Computed values

According to PBEsol, Ga3PAsSb (No. 156) (remark: doubtful) has a c13 of 32.68 GPa, a c33 of 135.5 GPa and a c44 of 34.11 GPa.
According to AM05, NaCu2Br3 (No. 63) has an average volume per atom of 28 Å^3/atom.
According to PET-OMat-S (machine-learned potential), Co3Au (Pm-3m) (+4.5% uniaxial strain along [111]) has a strain energy per atom of 20.93 meV per atom and a uniaxial stress σ (positive in tension) of 11.41 GPa.
According to PBE, ordered In0.5Ga0.5N (No. 8) has a harmonic mean of the directional hole effective masses of 0.215 mₑ.
At the PBE level, ordered Hf0.25Zr0.25Ti0.5N (No. 65) shows an electronic density of states near the Fermi level (within about 0.2 eV) of 0.431 states/eV per atom.
At the PET-OMat-S (machine-learned potential) level, Zr2PtNi (No. 123) shows an E_f of -0.6 eV atom⁻¹.
At the BLYP level, Li3BiO4 (No. 31) shows a theoretical min. direct gap of 1.165 eV.
At the rev-vdW-DF2 level, MgGeO2 (No. 99) (pressurized to 3 GPa) shows a lattice parameter along the a axis of 3.741 Å, a unit cell dimension c of 3.906 Å, a mass per unit volume of 3.917 g/cc, an avg. NN distance r_NN of 1.996 Å, a shortest Mg nearest-neighbour distance of 1.969 Å and a longest Mg–X distance (X = first-shell neighbor) of 1.969 Å.
According to LDA, barium monoferrite (BaFe2S4) (-1% [100] uniaxial strain) has a theoretical bandgap of 0.3 eV.
According to LAK, HfGeO4 (P21/c) (remark: doubtful: it includes the strain energy of another functional's geometry) has an E_f of -2.9 eV atom⁻¹.
At the LDA level, VSnS4 (P2/m) (+1.5% biaxial strain in the (100) plane) shows an electronic density of states near the Fermi level (within about 0.2 eV) of 0.485 states/eV per atom, a degree of spin polarisation around E_F of 47.42 % and a largest atomic spin magnetic moment of 0.870 μ_B.
At the r2SCAN level, BN (No. 216) (+2.4% [110] uniaxial strain) shows an average volume per atom of 6 Å^3/atom. Measurements on unstrained BN (F-43m) find a volume of 5.91 Å³/atom (diffraction).
According to r2SCAN, CeScSi-type GdTiGe (biaxially strained by -3% in the (001) plane, cell otherwise fixed) has a total magnetic moment per atom of 3.0 μB per atom. In experiments on unstrained GdTiGe (I4/mmm), the saturation moment per atom is 2.333 μB (polycrystal, 10 K, saturation magnetisation).
At the PET-MAD-S 1.6 (machine-learned potential) level, InGa2BP4 (No. 156) (P3m1-type order, 40% pairs of dissimilar atoms) shows an average volume per atom of 19 Å^3/atom.
At the PBE level, TeSeMoO9 (No. 38) shows an average volume per atom of 13 Å^3/atom.
According to PBE+SOC, CsBi2 (No. 227) has a theoretical bandgap of 0.0 eV. In the lab, it shows a band gap of 0 eV (a metal, no gap).